Calculations on monoclinic ordered Ta₀.₂₅Nb₀.₇₅P [No. 5] (+2.25% [100] uniaxial strain, lateral dimensions fixed) with WC yield a calculated band-gap energy of 0.00 eV.

With GGA-PBEsol, we obtain for tetragonal ordered Mg₀.₂Zn₀.₈O [No. 119] a calculated band-gap energy of 1.03 eV. When Mg0.2Zn0.8O (alloy, wurtzite, P63mc) is measured, the optical gap is 3.75 eV (film, 300 K, nominal composition, Mg fraction 0.1725 by EDX, Tauc plot of absorption).

Calculations on WS2 [P63/mmc] (+1.2% biaxial strain in the (0001) plane) with LDA yield a calculated band-gap energy of 0.80 eV. Experiment gives unstrained WS2 (layer-type, P63/mmc) a band gap of 1.35 eV.

With LDA, we obtain for cubic CuZn [No. 221] (with the lattice vectors of AuZn) a calculated band-gap energy of 0.00 eV. Experiment gives unstrained CuZn (Pm-3m) a band gap of 0 eV (metallic, no gap).

With PW91, we obtain for cubic Cs₂AgSbI₆ [No. 225] a calculated band-gap energy of 0.36 eV.

With RPBE, we obtain for tetragonal GeBiSbTe₄ [No. 119] a calculated band-gap energy of 0.00 eV. Experiment gives GeBiSbTe4 (trigonal, R-3m) a band gap of 0.2 eV.

Calculations on ilmenite-type CaSnO₃ (under uniaxial strain of -0.5% in the [0001] direction) with HSE06@PBE yield a calculated band-gap energy of 4.72 eV. Experimentally, unstrained CaSnO3 (R-3) has a band gap of 4.4 eV (powder, optical absorption).

Calculations on hexagonal Ga₂ZnSnO₆ [No. 187] with RPBE yield a calculated band-gap energy of 0.00 eV.